DFT results

Formula; Symmetry; Method; Calculated band gap [eV]; experiment
Na2MgSnSe4; P2/c, no. 13; r2SCAN+rVV10; 1.1; -
cubic antiperovskite Mg3SbN; -; hybrid DFT (HSE06); 1.4; Mg3SbN (Pm-3m): smallest direct gap = 1.3 eV (film, 295 K, optical absorption onset)
Mg2SbI; P-3m1, no. 164; hybrid DFT (HSE06); 1.7; -
K2SiSe4; C2/m, no. 12; r2SCAN+rVV10; 1.9; -
CsMgCl3; P63/mmc, no. 194; GW (G0W0@r2SCAN); 8.6; band gap = 8.5 eV
LiB; P-42m, no. 111; hybrid DFT (HSE06); 0.0; -
NaTe3; P-3c1; DFT (r2SCAN); 0.7; -
Ag2Pd3O4; P6/mmm, no. 191; hybrid DFT (HSE06); 1.8; -
Ra4CrSe5; P4/nmm, no. 129; r2SCAN+rVV10; 0.0; -
RbAuTe2; P4/mbm, no. 127; DFT (r2SCAN); 1.1; -
Zr2FeH3; P63/mmc, no. 194; DFT (r2SCAN); 0.0; -
Pb2PaO4Cl; P4/mmm; hybrid DFT (HSE06); 3.3; -
NaSrAs; P63/mmc; HSEsol; 1.2; -
CuNiF4; P21/c; DFT (r2SCAN); 1.0; -
Y2NbReN6; Pc, no. 7; DD-r2SCANH with spin-orbit coupling; 1.8; -
tetragonal Sr2MgMoO6; -; r2SCANh; 3.4; band gap = 2.7 eV (powder, diffuse reflectance)